DFT results

crystal; symmetry; system; experiment; method; remark; computed band gap [eV]
Co1 Ni1 Si4; R-3m; (11-20) slab, 7.5 Å film; -; revPBE; -; 0.0
HZO; P21; -; -; hybrid DFT (HSE06); -; 5.3
As3 N1 Si3; P63/m; (0001) slab, 7.7 Å film; -; PBEsol+D3(BJ); -; 0.6
lead zirconate; P4mm; -; -; DFT (PBEsol); -; 2.1
hcp copper; P63/mmc; (0001) slab, 16.5 Å film; bulk Cu (Fm-3m): band gap 0 eV (a metal, no gap); DFT (r2SCAN); -; 0.0
Mo1 S3 Te1 W1; Pm; -; -; PBE0@PBE; -; 2.0
Na4 O4 Pt1; I4/m; -; -; DFT (PBE); doubtful: a missing or small moment may come from starting with too little spin, or none; 0.0
ScCu2N2Cl; P-6m2; (11-20) surface, 6.3 Å film; -; DFT (PBEsol); -; 0.0
Sr2CoH6; Fm-3m; (111) surface, 17.2 Å film; -; DFT (PBE); -; 0.0
Co1 Cu1 Si2; Pmc21; (010) slab, 16.9 Å film; -; DFT (r2SCAN); -; 0.0
bismuth oxyselenide; Fmmm; -; -; GW (G0W0@PBE); -; 1.0
CdI2-type MgI2; P-3m1; sheet, 4 layers; -; PW91; -; 3.6
Bi4 S3 Te3; Cm; two-dimensional (2D) nanosheet, 1 layer; bulk Bi2Te1.5S1.5 (alloy, R-3m): band gap 0.2 eV (ARPES at 10-80 K); optB86b-vdW; -; 1.1
BiSb3S3Te3; Cm; sheet, 2 layers; -; HSE06@PBE; doubtful: the step to a band edge, which was taken from another method's bands, may not hold here; 0.5
Ga1 In1 S1 Se1; R3m; -; -; PBE+D3; -; 0.8
Hf1 Te8 W1; P422; (100) slab, 13.2 Å film; -; RPBE; -; 0.0